First-principles data

At the HSE06 level, CsIF (space group I4/mmm) shows a cell parameter a of 4.461 Å, a c lattice constant of 21.32 Å, a volumetric mass density of 4.366 g cm⁻³, a ⟨d_NN⟩ of 2.717 Å and a minimum nearest-neighbour distance of 2.620 Å.
At the r2SCAN level, a gallium atom occupying a germanium lattice site (site 1 of 3) in monoclinic Ge₅Si₇ (space group P2) (1 in 10) shows a cell parameter a of 5.521 Å, a lattice parameter b of 5.529 Å, a c lattice constant of 8.756 Å, a mean dopant-site bond length (CN = 4) of 2.413 Å and a ΔV/V (per-atom volumes) of 0.116 %.
At the r2SCAN level, PtNiGe2 (space group P21/m) shows a cell parameter a of 5.458 Å, a lattice parameter b of 3.602 Å, a c lattice constant of 6.064 Å, a volumetric mass density of 11.12 g cm⁻³, a ⟨d_NN⟩ of 2.394 Å and a β (conventional cell) of 90.01 degrees.
At the PBEsol level, double perovskite Ba₂UZnO₆ shows a cell parameter a of 8.347 Å. When Ba2UZnO6 (Fm-3m) is measured, a = 8.397 Å (experimental value quoted from Galasso).
According to r2SCAN, a rhenium atom occupying a silicon lattice site (site 2 of 3) in orthorhombic BaSi₂ (space group Pnma) (1 in 16) has a cell parameter a of 8.862 Å, a lattice parameter b of 6.808 Å, a c lattice constant of 11.64 Å, a mean dopant-site bond length (CN = 3) of 2.555 Å and a ΔV/V (per-atom volumes) of -0.983 %.
At the r2SCAN level, a silicon atom occupying an indium lattice site (site 1 of 7) in monoclinic In₇N₃P₃As (space group Cm) (7.14% Si) shows a cell parameter a of 12.80 Å, a lattice parameter b of 3.908 Å, a c lattice constant of 11.66 Å, a mean separation between the doped site and its nearest neighbour (NN) of 1.752 Å and a ΔV/V (per-atom volumes) of -1.840 %.
According to r2SCAN, an arsenic atom occupying a sulfur lattice site (site 2 of 2) in triclinic Ag₂ZnSnS₃Te (space group P1) (1 in 15) has a cell parameter a of 5.648 Å, a lattice parameter b of 5.676 Å, a c lattice constant of 7.360 Å, a mean dopant-site bond length (CN = 4) of 2.511 Å and a ΔV/V (per-atom volumes) of 0.386 %.
According to r2SCAN, tetragonal ZrRh₅Al₄ (space group P4/mmm) has a cell parameter a of 2.967 Å, a c lattice constant of 15.96 Å, a volumetric mass density of 8.434 g cm⁻³, a ⟨d_NN⟩ of 2.591 Å and a minimum nearest-neighbour distance of 2.552 Å.
At the r2SCAN level, a lanthanum atom occupying an yttrium lattice site in tetragonal YFeC (space group P4₂/mmc) (1 in 8) shows a cell parameter a of 3.691 Å, a c lattice constant of 7.072 Å, a mean dopant-site bond length (CN = 4) of 2.622 Å and a ΔV/V (per-atom volumes) of 2.149 %.
At the r2SCAN level, Co3CuAl4 (space group P2/m) shows a cell parameter a of 4.062 Å, a lattice parameter b of 2.803 Å and a c lattice constant of 8.414 Å.
According to HSE06+D3, a silicon atom occupying a bismuth lattice site in tetradymite Bi₂Te₂S (1 in 14) has a cell parameter a of 4.216 Å, a c lattice constant of 30.30 Å, a mean dopant-site bond length (CN = 6) of 2.966 Å and a ΔV/V (per-atom volumes) of -1.095 %.
At the r2SCAN level, a hafnium atom occupying a manganese lattice site (next to 4 Co and 4 Mn) in cubic Mn₂CoAl (space group F-43m) (1 in 16) shows a cell parameter a of 5.953 Å, a mean dopant-site bond length (CN = 8) of 2.623 Å and a ΔV/V (per-atom volumes) of 2.400 %.
According to r2SCAN, WTi2SiC4 (space group Pm) has a cell parameter a of 5.765 Å, a lattice parameter b of 3.224 Å and a c lattice constant of 10.63 Å.
At the PBEsol level, a germanium atom occupying a gallium lattice site (5-fold site) in orthorhombic LaIrPtGa₂ (space group Cmme) (1 in 12) shows a cell parameter a of 6.062 Å, a lattice parameter b of 6.069 Å, a c lattice constant of 10.20 Å, a mean dopant-site bond length (CN = 5) of 2.462 Å and a ΔV/V (per-atom volumes) of -0.169 %.
At the r2SCAN level, tetragonal Ba₂ScPd₄Sn₃ (space group P-4m2) shows a cell parameter a of 4.663 Å and a c lattice constant of 11.21 Å.
At the r2SCAN level, tetragonal TiTaNbRu₃ (space group P4mm) shows a cell parameter a of 3.067 Å and a c lattice constant of 9.792 Å.
According to HSE06, orthorhombic CsMgAgS₂ (space group Cmme) has a cell parameter a of 6.278 Å, a lattice parameter b of 14.37 Å, a c lattice constant of 6.250 Å, a volumetric mass density of 3.879 g cm⁻³, a ⟨d_NN⟩ of 2.635 Å and a Mg–neighbour distance averaged over the 4 closest atoms of 2.469 Å.
According to HSE06, K2AgVS4 (space group C2/c) has a cell parameter a of 5.842 Å, a lattice parameter b of 7.205 Å and a c lattice constant of 11.62 Å.
According to r2SCAN, Si substituting for Ga (site 2 of 3) in Ga5Al3Sb8 (space group Cm) (20% Si) has a cell parameter a of 15.15 Å, a lattice parameter b of 8.727 Å, a c lattice constant of 7.532 Å, a mean dopant-site bond length (CN = 4) of 2.653 Å and a ΔV/V (per-atom volumes) of 0.757 %.
At the r2SCAN level, a lithium atom occupying a gold lattice site in trigonal In₂Au₂Sn (space group P-3m1) (1 in 12) shows a cell parameter a of 4.393 Å, a c lattice constant of 7.085 Å, a mean dopant-site bond length (CN = 7) of 2.827 Å and a ΔV/V (per-atom volumes) of -0.505 %.
At the r2SCAN level, a manganese atom occupying a titanium lattice site (site 2 of 2) in D024 TiPd₃ (1 in 12) shows a cell parameter a of 5.515 Å, a c lattice constant of 8.967 Å, a mean dopant-site bond length (CN = 12) of 2.783 Å and a ΔV/V (per-atom volumes) of 0.052 %.
At the r2SCAN level, CsYMnBr6 (space group P312) shows a cell parameter a of 7.104 Å and a c lattice constant of 8.208 Å.
At the r2SCAN level, Cd substituting for In (site 1 of 2) in In2AlAs3 (space group P63mc) (1 in 16) shows a cell parameter a of 4.193 Å, a c lattice constant of 20.86 Å, a mean dopant-site bond length (CN = 4) of 2.618 Å and a ΔV/V (per-atom volumes) of -0.202 %.
According to r2SCAN, cubic Ba₄Pd₃ (space group I-43d) has a cell parameter a of 9.813 Å.